| crystal | symmetry | functional | cell volume per atom [Å3/atom] | measured |
|---|---|---|---|---|
| ReB2-type ruthenium diboride | P63/mmc | PBEsol | 9 | RuB2 (Pmmn): volume = 8.97 Å³/atom (diffraction) |